BeSO4 in I-4, +2% biaxial strain in the (001) plane
functional: GW (G0W0 from PBE)
theoretical smallest direct gap: 10.37 eV

β-MoSi2 in P6422
functional: r²SCAN
theoretical smallest direct gap: 0.688 eV

zinc-blende boron nitride, (111)-plane biaxial strain: +0.5%
functional: HSE06@PBE
theoretical smallest direct gap: 10.51 eV
measured: BN (hexagonal (layered), P63/mmc): smallest direct gap 6.42 eV (film, 300 K, photocurrent excitation spectroscopy)

2H delafossite copper(I) aluminate
functional: WC
theoretical smallest direct gap: 2.622 eV